Computed values

SnGe<sub>3</sub>Se<sub>4</sub> [Cmmm, #65] was studied in PET-OMAD-S (machine-learned potential), where its volume equals 22.6 Å³ per atom.

PbTi2ZrO6 [I-42m] was studied in MACE-MPA-0 (machine-learned potential), where its volume equals 11.9 Å³ per atom.

AlYO3 [P3m1] was studied in PET-OMAD-S+D3(BJ) (machine-learned potential), where its volume equals 11.4 Å³ per atom. As measured, AlYO3 (P63/mmc) has a volume of 12.34 Å³/atom (diffraction).

WMoS<sub>3</sub>Se [P3m1, #156] was studied in GFN1-xTB (tight binding), where its volume equals 17.7 Å³ per atom.